Computed values

Crystal; Symmetry; System; Functional; Remark; Result; measured
Co-Pd compound Co5Pd; Amm2, no. 38; +3% biaxial strain in the (001) plane; AM05; -; theoretical VBM–CBM gap 0.00 eV; -
HfSnS3Se; -; sheet; DFT (LDA); -; "lattice parameter a 3.608 angstrom; b-axis lattice constant 6.375 angstrom; average nearest-neighbor distance 2.536 angstrom; thickness t measured between outermost atomic centres 3.070 angstrom"; -
hexagonal close-packed titanium; -; +1.5% uniaxial strain along [1-100]; revPBE; -; atomic volume 17.8 Å3/atom; unstrained Ti (P63/mmc): volume = 17.64 Å³/atom (diffraction)
ZnSn3O4 (zinc tin oxide); P4mm, no. 99; -; PBE+rVV10L; -; theoretical lowest direct band-gap energy E_dir 1.584 eV; -
Pd2SbHg; Fm-3m; -; DFT (r2SCAN); doubtful; mean Fermi speed 7.725 10⁵ m/s; -
Cd3CuSn2O8; Pm; -; SevenNet-l3i5 (machine-learned potential); -; K0 116 GPa; -
AlInAsSb; Pmm2, no. 25; -; PBE+D3(BJ); -; heat of formation -0.16 eV per atom; -
SnSi5C6; P3m1, no. 156; -; DFT (PBE); -; heat of formation 0.00 eV per atom; -